DFT results

Crystal; Symmetry; System; Theory; Remark; Result; experiment
TaW; Cmmm; -1.5% uniaxial deformation along [010]; r2SCAN; without LO-TO splitting; highest zone-center phonon 195 cm⁻¹; -
ordered Sn0.5Ge0.3Si0.2; Cm; under biaxial strain of +1% in the (001) plane; PBE; -; "lattice constant a 14.54 Å; lattice constant b 4.402 Å; lattice constant c 10.63 Å; density 4.891 g/cm³; mean distance to the nearest neighbour 2.606 Å; shortest distance from Sn to its first shell of neighbours 2.640 Å"; -
WMo; Cmme; +2% biaxial strain in the (100) plane; PBEsol; -; "density of states within about 0.2 eV of the Fermi level 0.547 states/eV per atom; mean Fermi velocity 7.212 10⁵ m/s; mean in-plane stress, positive in tension 10.49 GPa"; -
GeSi2O6; C222; -; PBE; -; computed band gap 4.49 eV; -
NiAs-type nickel(II) sulfide; -; -; r²SCAN+rVV10; -; formation energy -0.44 eV per atom; formation enthalpy = -92.8 kJ/mol (NiAs type, 298 K)
zinc blende Sn0.5Ge0.5; -; external pressure of 3 GPa; PBE; -; volume 28.3 Å³ per atom; -
La2Ti2O7; Cmc21; +3% shear strain between [001] and [100]; SevenNet-0 (machine-learned potential); -; "energy relative to the unstrained cell 3.271 meV/atom; shear stress 2.669 GPa"; -
ordered In0.5Ga0.5S0.25Se0.75; P3m1; under biaxial strain of +2% in the (0001) plane, other dimensions fixed; PET-MAD-S 1.6+D3(BJ) (machine-learned potential); -; "energy relative to the unstrained cell 6.696 meV/atom; mean in-plane stress, positive in tension 1.967 GPa"; -
TaW2Mo2C5; P3m1; P3m1 ordering, 7% unlike pairs; PBEsol; -; volume 10.4 Å³ per atom; -
ordered Ba0.5Sr0.5Sn3; Fm-3m; -; PET-MAD-S 1.6 (machine-learned potential); -; bulk modulus 41 GPa; -
Y2FeAlO6; P4/mmm; in the unit cell of La2FeAlO6; PBE; doubtful; largest spin moment on one atom 2.139 μB; -
HfSnSSe3; P3m1; +1% biaxial strain in the (0001) plane; r²SCAN+D3(BJ); -; volume 25.2 Å³ per atom; -
ordered NbWSe2.5Te1.5; P3m1; -; rev-vdW-DF2; -; formation energy -0.50 eV per atom; -
HfNbO4; I41md; -; SevenNet-l3i5 (machine-learned potential); without LO-TO splitting; highest zone-center phonon 692 cm⁻¹; -
Ta2Nb2TiWN6; P-6; -; PET-OMat-S (machine-learned potential); -; formation energy -1.05 eV per atom; -
smithsonite (zinc carbonate); R-3c; -; WC; -; volume 9.3 Å³ per atom; volume = 9.39 Å³/atom (diffraction)